Simulation summary

| Crystal | Space group | System | experiment | Functional | Cell volume per atom [A^3/atom] |
|---|---|---|---|---|---|
| CuCoSi2 | Pmn21 | -0.75% (100) biaxial strain | - | MACE-MPA-0 (machine-learned potential) | 12.4 |
| Sn5Co6Er3 | Immm | - | - | GGA-PBE | 18.2 |
| BaCaZr2O6 | P4/mmm | - | - | rigid-ion Morse (force field) | 14.4 |
| ordered Cd0.5Hg0.5Br2 | P-4m2 | - | - | PET-MAD-S 1.6+D3(BJ) (machine-learned potential) | 32.7 |
| FeCoAs2 | Pmn21 | +2.4% biaxial strain in the (001) plane | - | GGA-PBEsol | 13.2 |
| Pb7SeTe6 | C2/m | +1.6% (001) biaxial strain | - | PET-OMat-S (machine-learned potential) | 35.2 |
| NiPtGe2 | Pmn21 | - | - | PET-OMat-S (machine-learned potential) | 15.5 |
| Sn3SiGe2 | Imm2 | -2% (001) biaxial strain | - | LDA | 26.1 |
| ordered In0.25Ga0.75Te0.25Se0.75 | P3m1 | +1.5% (0001) biaxial strain | - | PET-OMAD-S+D3(BJ) (machine-learned potential) | 25.8 |
| Hg2STe | P63mc | - | - | PET-OMat-S (machine-learned potential) | 31.9 |
| Cu2YLaSb4 | P4mm | -1.2% (110) biaxial strain | - | GGA-PBEsol | 22.6 |
| B2 CoAl | Pm-3m | +3% uniaxial strain along [111] | - | EAM (force field) | 11.1 |
| TaSi3C2Ge2 | P3m1 | - | - | GFN1-xTB (tight binding) | 14.6 |
| MoP | P63/mmc | - | MoP (P-6m2): volume = 14.35 Å³/atom (diffraction) | PET-OMat-S (machine-learned potential) | 14.5 |
| Sr2BaO3 | P-3m1 | P3m1 chemical order, 17% hetero-pairs | - | rigid-ion Morse (force field) | 18.2 |
| GaY3N4 | Cmmm | - | - | GGA-PBEsol | 13.3 |